Simulation summary

B1 KCl by r²SCAN-L → E_form -2.17 eV atom⁻¹ [measured: formation enthalpy = -436.7 kJ/mol (298 K, Kubaschewski thermochemical tables)]
orthorhombic Cr3C2 (Pnma, #62) by optB88-vdW → V/N 8.8 A^3/atom [measured: volume = 8.98 Å³/atom (diffraction)]
orthorhombic BaLa2In2S7 (Pbam, #55) by MS2 → V/N 24.6 A^3/atom
tetragonal SrMg3SiN4 (I41/a, #88) by LAK → lattice parameter a 11.552 Å, length of lattice vector c 13.538 Å [measured: a = 11.495, c = 13.512 Å (293 K, diffraction)]